First-principles data

We ran PW91 on a sheet of VS2 (-1.2% biaxial strain in its plane) (remark: doubtful) and found that its DOS within ~0.2 eV of EF is 0.775 states/eV per atom and its largest atomic spin magnetic moment is 0.093 μB.

When Ge1 Ni3 Pt1 Si3 (Pm) (-1% uniaxial strain along [100]) is calculated with PBEsol, the volume per atom is 13 Å^3/atom.

When O8 Si1 Zr3 (P2/m) is calculated with rigid-ion Morse (force field), the volume per atom is 12 Å^3/atom.

When MnFePtNi5 (P4/mmm) (-3% biaxial strain in the (100) plane, other dimensions held) is calculated with optB88-vdW, the DOS within ~0.2 eV of EF is 0.855 states/eV per atom, the spin polarization near the Fermi level is -21.15 % and the largest atomic spin magnetic moment is 2.990 μB.

We ran PBE+D3(BJ) on Nb1 Se2 Te2 W1 (P3m1) and found that its DOS within ~0.2 eV of EF is 0.585 states/eV per atom.

We ran PBEsol on N8 Nb5 Ti3 (P2/m) and found that its shortest Nb–X distance (X in the first shell) is 2.164 angstrom and its maximum distance from Nb to its first-shell neighbors is 2.215 angstrom.

When S2 Se2 Ta1 W1 (P3m1) (+1.5% uniaxial strain along [11-20]) is calculated with PBE+D3(BJ), the DOS within ~0.2 eV of EF is 0.427 states/eV per atom, the strain energy per atom is 2.328 meV/atom and the uniaxial normal stress (compression negative) is 2.627 GPa.

As measured, CaCl2 (Pnnm) has a volume of 28.09 Å³/atom (diffraction). We ran PBEsol on CaCl2 (Fm-3m) and found that its volume per atom is 24 Å^3/atom.

We ran PET-OMat-S (machine-learned potential) on Si4 Sn1 (R-3m) (+2.4% biaxial strain in the (10-10) plane) and found that its strain energy per atom is 12.30 meV/atom and its average in-plane normal stress (+ tensile, − compressive) is 3.419 GPa.

When Cd1 Hg1 Te4 Zn2 (I-4) is calculated with PET-OMat-S (machine-learned potential), the VRH shear modulus G is 17.25 GPa, the E_Hill is 44.95 GPa, the stiffness matrix element C11 is 52.34 GPa, the stiffness matrix element C12 is 31.28 GPa, the stiffness matrix element C13 is 30.77 GPa and the stiffness matrix element C33 is 51.09 GPa.

When Bi1 Li4 Nb2 O12 Ta1 (R3) (-1.5% uniaxial strain along [0001]) is calculated with PBEsol, the average transverse strain is 0.434 %.

When Co3 Cu2 Ni1 (Cm) (-2% uniaxial strain along [010]) is calculated with PBE, the volume per atom is 11 Å^3/atom.

We ran PBEsol on S1 Se1 Zn2 (P63mc) and found that its formation enthalpy is -0.7 eV/atom.

When Cr1 Mo4 N6 Zr1 (P3m1) is calculated with PBE, the volume per atom is 10 Å^3/atom.

We ran r²SCAN on hexaboron monoxide (B6O) (R-3m) (-3% uniaxial strain along [0001]) and found that its average transverse strain is 0.219 %.

We ran PBE on Al4 Cu1 Ti1 (Amm2) and found that its maximum distance from Ti to its first-shell neighbors is 2.866 angstrom.

We ran GW (G₀W₀@PBE) on Pt1 S4 Sn1 (P-3m1) (+2% biaxial strain in the (0001) plane, other dimensions held) and found that its theoretical minimum direct energy gap is 1.904 eV.

Measurements on Ti2N (P42/mnm) find a = 4.94, c = 3.03 Å (ε, tetragonal) and a density of 4.913 g/cm³ (X-ray density). When ε-dititanium nitride is calculated with PBEsol, the lattice parameter along the a axis is 4.903 angstrom, the c-axis length is 3.003 angstrom, the ρ is 5.050 g/cm^3 and the average distance from each atom to its closest neighbor is 2.058 angstrom.

When CdI2-type magnesium dibromide (-0.5% biaxial strain in the (0001) plane) is calculated with PET-OMat-S+D3(BJ) (machine-learned potential), the volume per atom is 26 Å^3/atom.

When Cr1 Na2 O2 (Immm) is calculated with PBEsol, the net magnetic moment μ is 0.7 μB/atom.

We ran PBE on Ge1 Hf1 O3 (Pm-3m) and found that its theoretical E_gap is 1.5 eV.

As measured, GaP (F-43m) has a volume of 20.24 Å³/atom (diffraction). When gallium monophosphide (GaP) (P-6m2) is calculated with PET-MAD-S 1.6 (machine-learned potential), the volume per atom is 17 Å^3/atom.

We ran GFN1-xTB (tight binding) on Ge3Si13 (Cm) and found that its volume per atom is 22 Å^3/atom.

We ran PBE on a two-dimensional (2D) nanosheet of indium(II) telluride (InTe) (+0.5% biaxial strain in its plane) and found that its ionization potential is 5.4 eV.